Compound; Symmetry; System; Functional; Remark; Result; measured
rhombohedral Sr4IrO6; #167; -; r²SCAN+rVV10; -; maximum local spin moment 0.513 μB; -
L12 triiron aluminide; -; -; PBEsol; -; "stiffness matrix element C44 142.6 GPa; maximum local spin moment 2.320 μB; ν (Hill average) 0.358"; Fe3Al (phase not stated): ordered moment = 1.46 μB (for Fe, Fe_A site, simple-cubic sublattice, neutron diffraction)
tetragonal PH4Br (phosphonium bromide); #129; sheet, 1 ML; r²SCAN+D3(BJ); -; electron affinity (EA) 1.75 eV; -
hexagonal ScPd2Zn3; #191; -; PBEsol; -; bulk modulus B 128 GPa; -
(100)-oriented tetragonal NaAlSe2 surface; #140; t_film = 15.1 Å; r²SCAN+D3(BJ)-ATM; -; ionisation energy 6.40 eV; -
cubic Ba3MgO; #221; Zn-on-Mg substitution, 1 out of 8; LDA; -; electronic density of states near the Fermi level (within about 0.4 eV) 0.882 states/eV per atom; -
(110)-oriented orthorhombic Hf3MnN surface; #63; t_film = 6.2 Å; PBEsol+DMFT; -; "long-time d-shell moment in the paramagnet (maximum over sites) 3.553 μB; largest instantaneous d-shell moment m_inst 3.678 μB"; -
orthorhombic Mg3La4; #65; neutral vacant Mg site (site 1 of 2), supercell of 28 atoms; PBEsol; -; electronic density of states near the Fermi level (within about 0.4 eV) 1.393 states/eV per atom; -
tetragonal RuCo2AlC; #123; neutral vacant C site, 30-atom supercell, referenced to the pure elements; r²SCAN; doubtful; defect formation enthalpy ΔHf 0.08 eV; -
γ-Ge3N4; Fd-3m; -; LDA; doubtful: it includes the strain energy of another functional's geometry; ΔEf -0.33 eV/atom; Ge3N4 (phase not stated): formation enthalpy = -61.9 kJ/mol (298 K)
orthorhombic InGa2As2Sb; #44; -; MACE-MPA-0 (machine-learned potential); -; Debye temperature from elastic wave velocities 231.9 K; -
Ga5Al2As7; Imm2; neutral As-on-Ga antisite (site 3 of 3), 28-atom cell; r²SCAN; -; "calculated largest energy gap near the Fermi level 0.550 eV; calculated occupied-unoccupied gap 0.550 eV"; -
(11-20)-oriented rhombohedral CsCrTe2 surface; #166; t_film = 4.1 Å; PBEsol+DMFT; -; "long-time d-shell moment in the paramagnet (maximum over sites) 3.488 μB; largest instantaneous d-shell moment m_inst 3.706 μB"; -
orthorhombic MnCu14Zn; #38; -; r²SCAN; -; "electronic density of states near the Fermi level (within about 0.4 eV) 0.333 states/eV per atom; near-EF spin polarization -14.74 %; maximum local spin moment 3.977 μB"; -
tetragonal ScAg8; #139; -; r²SCAN+SOC; -; volume 17.7 Å^3/atom; -
(100)-oriented tetragonal YAuO surface; #129; t_film = 3.8 Å; HSE06; -; calculated electronic band gap 2.72 eV; -
(001)-oriented monoclinic TaNb2W8 surface; #12; t_film = 20.6 Å; r²SCAN; -; E_surf 3.68 J/m^2; -
tetragonal YHfZn2; #123; -; GAM; -; electronic density of states near the Fermi level (within about 0.4 eV) 0.689 states/eV per atom; -
(11-20)-oriented trigonal Y3PdAg2 surface; #164; t_film = 5.0 Å; r²SCAN+SOC; doubtful: it includes the strain energy of another functional's geometry; E_surf 1.03 J/m^2; -
orthorhombic BP (boron phosphide); #42; -; r²SCAN+rVV10; -; volume 16.7 Å^3/atom; BP (F-43m): volume = 11.68 Å³/atom (diffraction)
tetragonal KHBr2; #140; -; PET-MAD-S 1.6 (machine-learned potential); -; "arithmetic mean of the Voigt and Reuss shear moduli 7.95 GPa; Hill Young's modulus EH 19.99 GPa; stiffness matrix element C11 28.87 GPa; stiffness matrix element C12 13.07 GPa; stiffness matrix element C13 7.20 GPa; stiffness matrix element C33 17.03 GPa"; -
tetragonal YbBi2O4I; #123; neutral vacant Bi site, supercell of 32 atoms; PBEsol; -; electronic density of states near the Fermi level (within about 0.4 eV) 1.737 states/eV per atom; -
trigonal Ta3Si5C8; #156; -; rMGGAC; -; electronic density of states near the Fermi level (within about 0.4 eV) 0.273 states/eV per atom; -
triclinic BiAs2S4; #1; Te-on-As substitution (site 4 of 4), 1 out of 8; rev-vdW-DF2; -; "net spin magnetic moment per cell 0.998 μB; maximum local spin moment 0.249 μB"; -
(010)-oriented orthorhombic Ca3Pd2Au surface; #65; t_film = 22.2 Å; PBEsol; -; electronic density of states near the Fermi level (within about 0.2 eV) 0.363 states/eV per atom; -
monoclinic Ag4Cu4Ti2SeS7; #8; widely separated impurity pair; HSE06; -; "calculated largest energy gap near the Fermi level 2.456 eV; calculated occupied-unoccupied gap 2.456 eV; pair association energy (negative favors association) -0.005 eV"; -
(100)-oriented orthorhombic Na4LiI5 surface; #71; t_film = 8.9 Å; PET-MAD-S 1.6 (machine-learned potential); -; E_surf 0.23 J/m^2; -
(110)-oriented tetragonal ScZrInGa surface; #99; t_film = 4.3 Å; TASK; -; work function 3.24 eV; -
(100)-oriented tetragonal Ga3Al2As5 surface; #119; t_film = 4.0 Å; PBEsol; -; electron affinity (EA) 3.80 eV; -
triclinic MnBiAsO5; #2; Ni-on-Mn substitution, 1 out of 4; SCAN+rVV10; -; "net spin magnetic moment per cell 3 μB; maximum local spin moment 4.522 μB"; -
SrNiSi2; R-3m; (10-10) surface, 5.6 Å film; PBEsol; -; E_surf 1.40 J/m^2; -
Ni2AgTe3; P-3m1; I substituting for Te, 1 in 18; LDA; doubtful: it includes the strain energy of another functional's geometry; energy of substitution -0.25 eV; -